First-principles data

GGA-PBE predicts that NbZr2HfO8 (No. 115) (ε_biax = -1.5% in the (001) plane) (remark: doubtful: the average over energy may be far from the value at the Fermi level itself, and can even change the other way) has a density of states within about 0.4 eV of the Fermi level of 0.263 states/eV per atom.

Experiment gives Mn (I-43m) an ordered moment of 0.2 μB (for Mn). GGA-PBE predicts that Mn (No. 139) has a density of states within about 0.4 eV of the Fermi level of 1.241 states/eV per atom and a largest spin moment on one atom of 1.891 μB.

GGA-PBE gives ordered Ta0.5Nb0.5C (No. 123) a density of states within about 0.4 eV of the Fermi level of 0.343 states/eV per atom and an energy relative to the R-3m order of 2.111 meV/atom.

r²SCAN predicts that Nb2HfN3 (No. 123) (3 GPa) has a density of states within about 0.4 eV of the Fermi level of 0.429 states/eV per atom.

GGA-PBE gives Al5Co2Rh5Ti2 (No. 99) a density of states within about 0.4 eV of the Fermi level of 0.559 states/eV per atom, a spin polarisation near the Fermi level of 2.81 % and a largest spin moment on one atom of 0.368 μB.

GGA-PBEsol gives W2CsN6 (No. 227) (7.5 GPa) a density of states within about 0.4 eV of the Fermi level of 0.938 states/eV per atom.

TPSS predicts that Mo5WC6 (No. 38) (ε = -1.5% along [001], all other strain components zero) has a density of states within about 0.4 eV of the Fermi level of 0.207 states/eV per atom, an energy relative to the unstrained cell of 4.902 meV/atom and a uniaxial stress, positive in tension of -10.05 GPa.

GFN1-xTB (tight binding) gives WNbSe4 (No. 164) a density of states within about 0.4 eV of the Fermi level of 0.545 states/eV per atom.

optB86b-vdW predicts that TaW3Se4Te4 (P3m1) has a density of states within about 0.4 eV of the Fermi level of 0.230 states/eV per atom.

GGA-PBEsol predicts that CuRhCo6Ta4 (No. 8) (ε_biax = -2.4% in the (100) plane) has a density of states within about 0.4 eV of the Fermi level of 1.224 states/eV per atom, a spin polarisation near the Fermi level of -8.50 %, a largest spin moment on one atom of 0.913 μB, an energy relative to the unstrained cell of 21.80 meV/atom and a mean in-plane stress, positive in tension of -11.77 GPa.

GGA-PBE predicts that ordered W0.5Mo1.5N (No. 115) (P-4m2 ordering, 50% unlike pairs) has a density of states within about 0.4 eV of the Fermi level of 0.628 states/eV per atom.

GGA-PBEsol gives Fe6AuSn4 (R-3m) a density of states within about 0.4 eV of the Fermi level of 0.674 states/eV per atom, a spin polarisation near the Fermi level of -32.29 % and a largest spin moment on one atom of 2.168 μB.

PBE+rVV10L gives Ti2ZrHfSe8 (No. 25) (remark: doubtful: the average over energy may be far from the value at the Fermi level itself, and can even change the other way) a density of states within about 0.4 eV of the Fermi level of 0.340 states/eV per atom.

r²SCAN+rVV10 gives Nb7TaC4N4 (No. 5) a density of states within about 0.4 eV of the Fermi level of 0.516 states/eV per atom.

GGA-PBEsol gives Al3Te4 (No. 227) a density of states within about 0.4 eV of the Fermi level of 0.267 states/eV per atom.

GGA-PBEsol gives Ga4C (R-3m) (+1% biaxial strain in the (0001) plane, other dimensions held) a density of states within about 0.4 eV of the Fermi level of 0.269 states/eV per atom.

GGA-PBE gives ZrSi5C4Ge2 (No. 25) (remark: doubtful: the average over energy may be far from the value at the Fermi level itself, and can even change the other way) a density of states within about 0.4 eV of the Fermi level of 0.203 states/eV per atom.

r²SCAN+D3(BJ) predicts that Sn3Cd3Zn2O8 (No. 99) has a density of states within about 0.4 eV of the Fermi level of 0.172 states/eV per atom.

GGA-PBEsol predicts that AlIn5Li6 (No. 156) has a density of states within about 0.4 eV of the Fermi level of 0.190 states/eV per atom.

LDA gives Mo7CrN8 (Pmm2) a density of states within about 0.4 eV of the Fermi level of 0.465 states/eV per atom.

GFN1-xTB (tight binding) gives SbB5N6 (No. 38) a density of states within about 0.4 eV of the Fermi level of 0.289 states/eV per atom.

LDA gives ordered Co2Si0.25Ge0.75 (No. 44) (4 GPa) a density of states within about 0.4 eV of the Fermi level of 1.133 states/eV per atom.

GGA-PBEsol predicts that Sn2In5Ag3Au2 (No. 8) (ε_biax = +2% in the (001) plane) has a density of states within about 0.4 eV of the Fermi level of 0.366 states/eV per atom.

r²SCAN+rVV10 predicts that PtPdGeSi (No. 6) has a density of states within about 0.4 eV of the Fermi level of 0.245 states/eV per atom.

GGA-PBEsol predicts that Ti2NbHfO8 (No. 35) (remark: doubtful) has a density of states within about 0.4 eV of the Fermi level of 0.346 states/eV per atom and a spin polarisation near the Fermi level of 37.64 %.

GGA-PBEsol predicts that Pt2HgTe3 (P-3m1) (-2% biaxial strain in the (0001) plane) has a density of states within about 0.4 eV of the Fermi level of 0.247 states/eV per atom, an energy relative to the unstrained cell of 6.595 meV/atom and a mean in-plane stress, positive in tension of -2.185 GPa.

GGA-PBE predicts that VTiW2O8 (No. 47) ([010], [001] shear strain component = +3.6%) has a density of states within about 0.4 eV of the Fermi level of 0.646 states/eV per atom and an energy relative to the unstrained cell of 4.706 meV/atom.

PBE+D3 gives Al4Ga4N7As (No. 6) (4.5 GPa) a density of states within about 0.4 eV of the Fermi level of 0.054 states/eV per atom.

LDA gives PbAlZr3Hf3 (No. 148) a density of states within about 0.4 eV of the Fermi level of 1.161 states/eV per atom.

SCAN predicts that NiAs-type CrSb (nonmagnetic calculation) has a density of states within about 0.4 eV of the Fermi level of 1.236 states/eV per atom.

AM05 gives CoNiO2 (P2/m) (+2.4% biaxial strain in the (100) plane) (remark: doubtful) a density of states within about 0.4 eV of the Fermi level of 1.084 states/eV per atom.

r²SCAN predicts that ZnPt3O4 (No. 223) has a density of states within about 0.4 eV of the Fermi level of 0.213 states/eV per atom.